Computed values

ordered Hf<sub>0.5</sub>Ti<sub>0.5</sub>Si<sub>2</sub> (No. 38), neutral Ti vacancy, 30-atom supercell, referenced to the pure elements
functional: DFT-PBE
remark: doubtful: it includes the strain energy of another functional's geometry
defect formation enthalpy ΔH<sub>f</sub>: 2.6 eV

ordered HfS<sub>0.5</sub>Se<sub>1.5</sub> (No. 6), two-dimensional crystal, 1 ML
functional: rev-vdW-DF2
VBM depth below vacuum: 5.8 eV

montroydite (HgO) (Pnma), N substituting for O, 1 in 16
functional: PBE+D3(BJ)
unit cell dimension a: 6.679 Å
length of lattice vector b: 5.633 Å
unit-cell edge length c: 3.663 Å
⟨d<sub>NN</sub>⟩ (dopant site, 2-fold coordination): 2.046 Å
atomic volume change ΔΩ/Ω<sub>0</sub>: 0.164 %

HfO2 (P42/nmc), (100) surface, 5.3 Å film
functional: DFT-PBE
electron affinity (EA): 2.0 eV
lab value: HfO2 (phase not stated): electron affinity 2.7 eV

MoRu (No. 221), (110)-oriented surface, film thickness 13.2 Å
functional: r2SCAN+D3(BJ)-ATM
workfunction: 4.7 eV

ordered MoSe<sub>0.5</sub>Te<sub>1.5</sub> (No. 156)
functional: B3LYP
theoretical max. energy gap near E<sub>F</sub>: 1.518 eV
theoretical energy gap between occupied and unoccupied states: 1.518 eV

ZrNi, slab model of the (001) surface, ~8 Å thick
functional: DFT-PBE
electronic DOS in a window of about ±0.2 eV centered on the Fermi energy: 0.952 states/eV per atom

NaCrSSe (No. 160), (11-20)-oriented surface, film thickness 3.7 Å
functional: DFT-PBE
surface energy: 0.4 J/m2

ordered LiMg<sub>0.75</sub>Cd<sub>0.25</sub> (No. 166), Cu-on-Mg substitution (8-fold site), on 1 of 12 sublattice sites
functional: DFT-r2SCAN
electronic DOS in a window of about ±0.4 eV centered on the Fermi energy: 0.348 states/eV per atom

CdCl<sub>2</sub> (No. 166), two-dimensional crystal, 3L
functional: DFT-r2SCAN
electron affinity (EA): 4.1 eV

ordered Ga<sub>0.5</sub>Al<sub>0.5</sub>Sb (No. 156)
functional: DFT-PBE
unit cell dimension a: 4.389 Å
unit-cell edge length c: 7.222 Å
D<sub>calc</sub>: 4.690 g/cm³
mean nearest-neighbour distance: 2.691 Å
shortest interatomic distance: 2.690 Å

Hf3ZrO8 (P-4m2), neutral Zr interstitial, 48-atom cell
functional: DFT-r2SCAN
theoretical max. energy gap near E<sub>F</sub>: 2.640 eV
theoretical energy gap between occupied and unoccupied states: 1.089 eV

2H beta-GaSe, two-dimensional crystal, 3L
functional: LDA+SOC
electron affinity (EA): 4.3 eV
lab value: GaSe (phase not stated): electron affinity 3.35 eV

L21 TiFe<sub>2</sub>Sn, (110)-oriented surface, film thickness 6.3 Å
functional: DFT-PBEsol
remark: doubtful
surface energy: 2.4 J/m2

MoCoNi<sub>3</sub>Si<sub>7</sub> (No. 160), Sn-on-Si substitution (site 5 of 7), on 1 of 21 sublattice sites
functional: DFT (LDA)
remark: doubtful: it includes the strain energy of another functional's geometry
energy of substitution: 1.4 eV

Li<sub>2</sub>HCl (No. 166), (11-20)-oriented surface, film thickness 5.0 Å
functional: PW91
remark: doubtful: it includes the strain energy of another functional's geometry
surface energy: 0.3 J/m2

WSiC<sub>2</sub> (No. 156), Mo-on-W substitution (site 2 of 2), on 1 of 8 sublattice sites
functional: r2SCAN+rVV10
remark: doubtful: the cells may differ in a second way, such as a distortion that only some of them made, so their differences needn't come from the stated change
electronic DOS in a window of about ±0.4 eV centered on the Fermi energy: 0.340 states/eV per atom

zinc-blende ScN
functional: DFT-PBE
theoretical lowest direct bandgap: 2.439 eV
lab value: ScN (rock-salt, Fm-3m): smallest direct gap 2.1 eV

Si6Ge5Sn (P3m1), Co substituting for Si (site 3 of 6), 1 in 18
functional: DFT-PBEsol
energy of substitution: 1.5 eV

PdAu (No. 10), (001)-oriented surface, film thickness 18.4 Å
functional: EAM (force field)
surface energy: 1.2 J/m2

Na<sub>2</sub>Au (No. 140), (101)-oriented surface, film thickness 6.5 Å
functional: DFT (LDA)
mean nearest-neighbour distance: 2.827 Å
height difference between the highest and lowest nuclei in the film: 5.189 Å
shortest interatomic distance: 2.716 Å

Sn<sub>3</sub>PbSe<sub>4</sub> (No. 221)
functional: PET-OMAD-S (machine-learned potential)
atomic volume: 27 Å³/atom

TiO<sub>2</sub>-II (No. 60), (001)-oriented surface, film thickness 12.2 Å
functional: DFT-PBEsol
VBM depth below vacuum: 6.9 eV
lab value: TiO2 (P42/mnm): ionisation energy 7.57 eV (single crystal, (001) face, UPS work function plus XPS valence-band edge)

B2 RhAl, (110)-oriented surface, film thickness 8.5 Å
functional: DFT-PBEsol
remark: doubtful: it includes the strain energy of another functional's geometry
surface energy: 2.1 J/m2